DFT results

YB₂C in Pmma, no. 51 / DFT (r2SCAN) / volume: 11.2 A^3/atom
C12H10Br2ZnN2O4 in P-1 / rVV10 / volume: 11.1 A^3/atom
tungsten hemiboride in I4/mcm, no. 140 / PET-OMAD-S (machine-learned potential) / volume: 12.2 A^3/atom [measured: volume = 12.26 Å³/atom (diffraction)]
Eu₃SnZnTe₅ in R3m, no. 160, pressurized to 0.5 GPa / DFT (r2SCAN) / volume: 32.0 A^3/atom